DFT results

Compound, Symmetry, Case, Method, net magnetic moment μ [μB per atom], measured
FePt₆Ni, #123, +4.5% biaxial strain in the (001) plane, HLE17, 0.20, -
BiMnO3, C2/c, spins alternating (100) planes, hybrid DFT (HSE06), 0.20, "BiMnO3 (monoclinic distorted perovskite, C2/c): saturation moment per atom 0.72 μB (ceramic, 5 K, magnetometry)"